Computed values

* CsKTa₂O₆ in Fm3̄m, no. 225: SevenNet-0 (machine-learned potential) (remark: doubtful: the cell and its end members may not have kept one structure) mixing enthalpy with respect to Pm3̄m KTaO₃ and Pm3̄m CsTaO₃ 9.527 meV atom⁻¹
* HfTiB4 in P6/mmm: mBEEF volume 9.1 A^3/atom
* BaZnAgGe₂ in I4̄m2, no. 119: PBEsol ΔEf -0.41 eV/atom
* Rh₃Cd₂Sb in P3̄m1, no. 164: vdW-DF-cx (remark: doubtful: it includes the strain energy of another functional's geometry) ΔEf -0.24 eV/atom
* Ti3GaB in Cmcm: HSE06 DOS within ~0.4 eV of EF 0.486 states/eV per atom, VRH shear modulus G 98.28 GPa, polycrystalline Young's modulus (Hill) 238.8 GPa, maximum phonon frequency at Γ (simulation cell) 641.4 cm^-1, νH 0.215, polycrystalline longitudinal sound velocity 7.304 km/s
* MoSiGe in P3₂12, no. 153, at 3 GPa: PET-OMat-S+D3(BJ) (machine-learned potential) volume 13.7 A^3/atom
* ZrCuIn in P6₃/mmc, no. 194: PBEsol (remark: without LO-TO splitting) highest Γ-point phonon frequency 214 cm^-1
* cubic SnO₂ in Pa3̄, no. 205, under uniaxial strain of -0.5% in the [111] direction: rigid-ion Morse (force field) volume 11.1 A^3/atom; vs experimental value: unstrained SnO2 (P42/mnm): volume 11.92 Å³/atom (diffraction)